First-principles data

r2SCAN+rVV10 run on Fe2CoNi9 (P4/mmm) finished: density of states within about 0.4 eV of the Fermi energy = 0.768 states/eV per atom, electron spin polarization in an energy window around E_F = -65.28 %, largest atomic spin magnetic moment = 3.182 μB
MACE-MPA-0 (machine-learned potential) run on MoIr (P4/mmm) finished: atomic volume = 15.0 Å^3/atom; vs measured: MoIr (Pmma): volume = 14.64 Å³/atom (diffraction)
LDA run on C1 N2 O1 Zr4 (No. 65) (remark: doubtful: it includes the strain energy of another functional's geometry) finished: formation enthalpy = -2.14 eV per atom
PET-MAD-S 1.6 (machine-learned potential) run on F1 S2 Sn1 Sr1 (No. 129) finished: C44 = 25.46 GPa, VRH Poisson's ratio = 0.308, longitudinal wave velocity of the polycrystalline aggregate = 4.534 km s⁻¹, isotropic aggregate V_S = 2.387 km s⁻¹, θ_D^el = 285.6 K
HSE06 run on Co3 Fe2 Pd3 (No. 156), point defect Li_Pd (next to 6 Co and 6 Pd), 16.7% Li doping finished: density of states within about 0.4 eV of the Fermi energy = 0.352 states/eV per atom, electron spin polarization in an energy window around E_F = -37.07 %, total spin magnetic moment of the cell = 26.34 μB, largest atomic spin magnetic moment = 3.372 μB
r2SCAN run on Se1 Te2 Zn3(010) (No. 9), 6.3 Å thick finished: surface energy γ = 0.38 J m-2
r2SCAN run on Mo3 Ta1 W4 (No. 47) finished: lattice parameter along the a axis = 3.170 Å, unit cell dimension b = 4.494 Å, c = 8.996 Å
PBEsol run on BaTiSe3 (P3m1), (11-20) surface, 9.0 Å film finished: mean NN distance = 2.568 Å, extent of the slab's atomic coordinates along the surface normal = 8.355 Å, minimum distance between any two atoms = 2.339 Å
SG4 run on Al2 B6 Mg1, (10-10)-oriented film, t_film ≈ 14 Å, surface ∥ parent {11-20}_hex, Ga replacing the outermost Al finished: workfunction = 4.74 eV
SCAN+rVV10 run on Pd4Ni, (001) film, about 9 Å thick ({100} on the underlying cubic axes), with Au for the outermost Pd finished: workfunction = 5.42 eV
SG4 run on CaMg6Cu6 (C2/m), neutral Mg vacancy (site 3 of 3), 26-atom cell finished: density of states within about 0.4 eV of the Fermi energy = 0.413 states/eV per atom
PBEsol run on Se4 Sn5 (No. 14) finished: computed occupied-unoccupied gap = 0.000 eV
mBEEF run on NiAs-type BaO(10-10) (No. 194), 16.2 Å thick finished: ionization potential (IP) = 1.96 eV; vs measured: BaO (Fm-3m): ionisation energy = 5 eV (photoemission threshold)
HSE06 run on Mg3Sc4Hf (P4/mmm), neutral Sc-on-Mg antisite (site 1 of 2), 32-atom cell finished: density of states within about 0.4 eV of the Fermi energy = 0.747 states/eV per atom
PBEsol run on Cs2 O4 U1(100) (No. 139), 8.7 Å thick finished: surface energy γ = 0.49 J m-2
HSE06 run on β-RbCrCl3(110), 12.0 Å thick (remark: not the ground state) finished: mean NN distance = 2.573 Å, extent of the slab's atomic coordinates along the surface normal = 9.816 Å, minimum distance between any two atoms = 2.387 Å
SCAN+rVV10 run on ordered Si0.5Ge0.5(001) (No. 51), H-terminated 16.6 Å slab finished: computed E_g = 0.97 eV; vs measured: Si0.5Ge0.5 (alloy, amorphous): optical gap = 1.45 eV (film, hydrogenated a-Si,Ge:H, about 50 at.% Ge, glow discharge, Tauc plot)
r2SCAN+SOC run on Al2 B7 C1 Mo2 (No. 42), distant pair finished: density of states within about 0.4 eV of the Fermi energy = 0.251 states/eV per atom
HSE06 run on Mo2 Nb1 V1 (No. 225) finished: computed E_g = 0.00 eV
PBEsol run on beta-SrHN(010), 3.9 Å thick finished: surface energy γ = 0.58 J m-2
PBEsol run on Ta2 Te3 (No. 11) (remark: doubtful: the cell's symmetry or starting geometry may have kept it from a lower structure) finished: calculated density = 9.804 g/cc, lattice parameter along the a axis = 7.533 Å, c = 10.19 Å, angle β between the conventional lattice vectors a and c = 111.6 degrees
TASK run on Cu1 K1 Se1 (No. 194) finished: computed direct band gap = 1.415 eV
r2SCAN run on TiNi2 (P63/mmc), (10-10) surface, 4.1 Å film finished: workfunction = 4.06 eV
OFR2 run on Al1 Pt1 Ti1 (No. 194), neutral point defect Al_Ti, pure-element reservoirs, 36-atom supercell (remark: doubtful: it includes the strain energy of another functional's geometry) finished: energy of formation = 0.52 eV
r2SCAN run on rhombohedral perovskite KNbO3, point defect Mn_Nb, site fraction 1/7 finished: computed largest spacing between adjacent energy levels near the Fermi level = 1.790 eV, computed occupied-unoccupied gap = 0.000 eV
HSE06 run on CaNb2Ir2 (I4/mmm) finished: computed E_g = 0.00 eV
LDA run on V2MoSi2 (P4/mbm) finished: density of states within about 0.4 eV of the Fermi energy = 0.845 states/eV per atom
PBEsol run on Fe5AlSi4 (P4/mmm) (remark: without LO-TO splitting) finished: highest optical phonon frequency at Γ = 484 cm⁻¹
vdW-DF2 run on Ba1 Li2 Mn1 O8 V2 (No. 147), neutral vanadium-on-Li antisite defect, pure-element reservoirs, 42-atom supercell (remark: doubtful: it includes the strain energy of another functional's geometry) finished: energy of formation = 2.74 eV
LDA run on α-VIr(100), 11.5 Å thick (remark: doubtful: it includes the strain energy of another functional's geometry) finished: surface energy γ = 3.80 J m-2
optPBE-vdW run on Ir1 Mn1 Rh1 Si1 (No. 216) finished: density of states within about 0.4 eV of the Fermi energy = 0.609 states/eV per atom, electron spin polarization in an energy window around E_F = -18.98 %, largest atomic spin magnetic moment = 3.588 μB
PBEsol run on FeCoPtNi (I-4m2), neutral Ni-on-Pt antisite, 32-atom cell, from the pure elements finished: energy of formation = 0.45 eV